First-principles data

r2SCAN+rVV10 run on Ca2InBi2 (P6_3/mmc) finished: theoretical electronic band gap E_g with SOC included = 0.00 eV
DFT-r2SCAN run on Y2Ir3Si (P6_3/mmc) finished: theoretical electronic band gap E_g with SOC included = 0.00 eV
DFT-HSE06 run on AuSb3Se3 (P2_1/m) finished: theoretical electronic band gap E_g with SOC included = 0.00 eV
DFT-HSE06 run on platinum ditelluride (PtTe2) (P6_3mc) finished: theoretical electronic band gap E_g with SOC included = 0.00 eV; vs observed: PtTe2 (layered 1T, P-3m1): band gap = 0.5 eV (monolayer, scanning tunneling spectroscopy)
DFT-HSE06 run on AgCuSn2S4 (Fmm2) finished: theoretical electronic band gap E_g with SOC included = 0.00 eV
DFT-r2SCAN run on Pt2Cu2Ge (R-3m) finished: theoretical electronic band gap E_g with SOC included = 0.00 eV
DFT-r2SCAN run on MoPd4Pt4 (I4/mmm) finished: theoretical electronic band gap E_g with SOC included = 0.00 eV
DFT-HSE06 run on Cs4CaCd3Br12 (Im-3m) finished: theoretical electronic band gap E_g with SOC included = 2.87 eV
DFT-r2SCAN run on Sr2PtCu (P2_1/m) finished: theoretical electronic band gap E_g with SOC included = 0.00 eV
DFT-HSE06 run on Y2BiAs (R-3m) finished: theoretical electronic band gap E_g with SOC included = 0.00 eV
DFT-r2SCAN run on Sr2Pt5Ga4 (Fmmm) finished: theoretical electronic band gap E_g with SOC included = 0.00 eV
DFT-r2SCAN run on AcRhSiN (P4/nmm) finished: theoretical electronic band gap E_g with SOC included = 0.00 eV
DFT-r2SCAN run on NiPt (Pmmm) finished: theoretical electronic band gap E_g with SOC included = 0.00 eV; vs observed: Pt0.5Ni0.5 (alloy, disordered fcc, Fm-3m): band gap = 0 eV (a metal, no gap)
DFT-HSE06 run on LiHgN (F-43m) finished: theoretical electronic band gap E_g with SOC included = 0.13 eV
r2SCAN+rVV10 run on Tl3MnAl2Te6 (C2/m) finished: theoretical electronic band gap E_g with SOC included = 0.00 eV
DFT-HSE06 run on CsRb4NaBi2 (P-6m2) finished: theoretical electronic band gap E_g with SOC included = 0.00 eV
r2SCAN+rVV10 run on CuInSn2Se5 (Cmc2_1) finished: theoretical electronic band gap E_g with SOC included = 0.00 eV
DFT-r2SCAN run on Sc4HfAl5 (P4/mmm) finished: theoretical electronic band gap E_g with SOC included = 0.00 eV
DFT-r2SCAN run on Sn3Ge (P-4m2) finished: theoretical electronic band gap E_g with SOC included = 0.00 eV
r2SCAN+rVV10 run on SrCaAgTe3 (Cmcm) finished: theoretical electronic band gap E_g with SOC included = 0.00 eV
DFT-HSE06 run on Tl4HgU3O12 (Im-3m) finished: theoretical electronic band gap E_g with SOC included = 2.66 eV
DFT-r2SCAN run on SrCu2SbAs (P4/nmm) finished: theoretical electronic band gap E_g with SOC included = 0.00 eV
DFT-HSE06 run on WNi4P16 (C2/c) finished: theoretical electronic band gap E_g with SOC included = 0.00 eV
DFT-r2SCAN run on Ba2AuIn4Ge3 (P-4m2) finished: theoretical electronic band gap E_g with SOC included = 0.00 eV
DFT-HSE06 run on In3Bi (I4/mmm) finished: theoretical electronic band gap E_g with SOC included = 0.00 eV
r2SCAN+rVV10 run on PdIrTe4 (P2/m) finished: theoretical electronic band gap E_g with SOC included = 0.00 eV
DFT-HSE06 run on BaPtTe (P6_3/mmc) finished: theoretical electronic band gap E_g with SOC included = 0.00 eV
DFT-HSE06 run on K6HgO2 (P-31m) finished: theoretical electronic band gap E_g with SOC included = 0.00 eV
DFT-r2SCAN run on La3ThN4 (Cmmm) finished: theoretical electronic band gap E_g with SOC included = 0.00 eV
DFT-HSE06 run on TlSr(CO3)2 (C2/c) finished: theoretical electronic band gap E_g with SOC included = 0.00 eV
DFT-r2SCAN run on YCo4Sn12 (Im-3) finished: theoretical electronic band gap E_g with SOC included = 0.00 eV
DFT-r2SCAN run on EuMgCdTl (F-43m) finished: theoretical electronic band gap E_g with SOC included = 0.00 eV